First-principles data

Task: estimate the PET-MAD-S 1.6 (machine-learned potential) result for W2MoPd3Si3 (I4mm) (remark: doubtful: it relaxed to a cell whose proportions differ from the given one's by over 8%; without LO-TO splitting).
Answer: top optical phonon 404 cm-1

Task: estimate the LDA result for Al3As2Sb (I-4m2) (remark: without LO-TO splitting).
Answer: top optical phonon 375 cm-1

Q: What does r2SCAN give for Ga3PSb2 (Imm2) (remark: without LO-TO splitting)?
A: The top optical phonon is 350 cm-1.

Task: estimate the PBEsol result for Ba3ZrHf2O9 (P4/mmm) (under biaxial strain of +1% in the (001) plane) (remark: without LO-TO splitting).
Answer: top optical phonon 747 cm-1

Task: estimate the EAM (force field) result for fluorite-type Al2Cu (under biaxial strain of +3% in the (001) plane, other dimensions fixed) (remark: without LO-TO splitting).
Answer: top optical phonon 290 cm-1

Task: estimate the PET-MAD-S 1.6 (machine-learned potential) result for B1 AlN (under biaxial strain of +0.8% in the (111) plane) (remark: without LO-TO splitting).
Answer: top optical phonon 427 cm-1
In the lab, AlN (F-43m) shows a highest zone-centre phonon of 646 cm⁻¹ (film, infrared spectroscopic ellipsometry).

Q: What does EAM (force field) give for WMo2 (P-3m1) (under biaxial strain of +2.4% in the (0001) plane) (remark: without LO-TO splitting)?
A: The top optical phonon is 237 cm-1.

Q: What does SevenNet-0 (machine-learned potential) give for ordered Sc0.5In0.5N (P4/mmm) (remark: without LO-TO splitting)?
A: The top optical phonon is 445 cm-1.

Q: What does PBEsol give for ordered Ga0.5Al0.5Sb (R3m) (under biaxial strain of -1.2% in the (0001) plane) (remark: without LO-TO splitting)?
A: The top optical phonon is 321 cm-1.

Q: What does PBE give for MoAg (Cmmm) (uniaxially strained by -1% along [001]) (remark: without LO-TO splitting)?
A: The top optical phonon is 201 cm-1.

Q: What does PBEsol give for cubic SrTiO3 (Pm-3m) (-3% [001] uniaxial strain, lateral dimensions fixed) (remark: without LO-TO splitting)?
A: The top optical phonon is 613 cm-1.
In the lab, unstrained SrTiO3 (cubic perovskite, Pm-3m) shows a highest zone-centre phonon of 546 cm⁻¹ (earlier experimental reports).

Task: estimate the PET-OMAD-S (machine-learned potential) result for tetragonal BaTiO3 (P4mm) (under biaxial strain of -0.75% in the (001) plane) (remark: without LO-TO splitting).
Answer: top optical phonon 535 cm-1
Measurements on unstrained BaTiO3 (P4mm) find a highest zone-centre phonon of 519 cm⁻¹ (polycrystal, Raman).

Task: estimate the r2SCAN result for HfSn3O8 (C222) (remark: without LO-TO splitting).
Answer: top optical phonon 781 cm-1

Q: What does PBE give for TiMoRe2 (Fm-3m) (with the lattice vectors of TiMoMn2) (remark: without LO-TO splitting)?
A: The top optical phonon is 342 cm-1.

Task: estimate the GFN1-xTB (tight binding) result for B6N5P (P-6m2) (remark: without LO-TO splitting).
Answer: top optical phonon 2021 cm-1

Q: What does r2SCAN give for GaAl2P3 (P3m1) (remark: without LO-TO splitting)?
A: The top optical phonon is 451 cm-1.

Q: What does PBE give for CsCl-type TiRu (under biaxial strain of +1.2% in the (111) plane) (remark: without LO-TO splitting)?
A: The top optical phonon is 221 cm-1.

Q: What does MACE-MPA-0 (machine-learned potential) give for La2ScAlO6 (P4/mmm) (remark: without LO-TO splitting)?
A: The top optical phonon is 711 cm-1.

Task: estimate the CHGNet 0.3.0+D3(BJ) (machine-learned potential) result for WSSe (P-3m1) (uniaxially strained by -0.75% along [11-20]) (remark: without LO-TO splitting).
Answer: top optical phonon 386 cm-1
Measurements on WSSe (P3m1) find a highest zone-centre phonon of 422 cm⁻¹ (film, 1 layer, 10 K, Raman).

Q: What does PET-OMat-S (machine-learned potential) give for AlNbO4 (P-421m) (remark: without LO-TO splitting)?
A: The top optical phonon is 881 cm-1.

Q: What does PBE+D3(BJ) give for ordered Hg0.5Mg0.5S (P3m1) (remark: without LO-TO splitting)?
A: The top optical phonon is 335 cm-1.

Task: estimate the r2SCAN result for ordered Ge0.75Si0.25 (P3m1) (remark: without LO-TO splitting).
Answer: top optical phonon 399 cm-1

Task: estimate the PET-MAD-S 1.6+D3(BJ) (machine-learned potential) result for ScCuF4 (R-3m) (remark: without LO-TO splitting).
Answer: top optical phonon 483 cm-1

Task: estimate the r2SCAN result for In2GaAlN4 (P-4m2) (remark: without LO-TO splitting).
Answer: top optical phonon 699 cm-1

Q: What does MACE-MPA-0 (machine-learned potential) give for pyrite-type PdAs2 (remark: without LO-TO splitting)?
A: The top optical phonon is 237 cm-1.

Q: What does PBE give for Li2AgSb (Cmcm) (remark: without LO-TO splitting)?
A: The top optical phonon is 355 cm-1.

Q: What does SevenNet-0 (machine-learned potential) give for antiperovskite Cr3GaN (Pm-3m) (-3.6% biaxial strain in the (001) plane, other dimensions held) (remark: without LO-TO splitting)?
A: The top optical phonon is 757 cm-1.

Q: What does AM05 give for ZnCd3Se2Te2 (P3m1) (remark: without LO-TO splitting)?
A: The top optical phonon is 199 cm-1.

Task: estimate the PET-OMat-S+D3(BJ) (machine-learned potential) result for chalcopyrite CuInSe2 (under biaxial strain of +1.5% in the (001) plane, other dimensions fixed) (remark: without LO-TO splitting).
Answer: top optical phonon 200 cm-1
When unstrained CuInSe2 (I-42d) is measured, the highest zone-centre phonon is 212 cm⁻¹ (unpolarised far-infrared reflectivity).

Task: estimate the PBE+D3 result for Cs2SnI6 (Fm-3m) (under biaxial strain of +1% in the (110) plane, other dimensions fixed) (remark: without LO-TO splitting).
Answer: top optical phonon 143 cm-1

Q: What does SevenNet-0+D3(BJ) (machine-learned potential) give for NaBiSn2O6 (P4/mmm) (remark: without LO-TO splitting)?
A: The top optical phonon is 782 cm-1.

Q: What does PBE give for Cu3TaAs2I2 (Cmm2) (remark: without LO-TO splitting)?
A: The top optical phonon is 256 cm-1.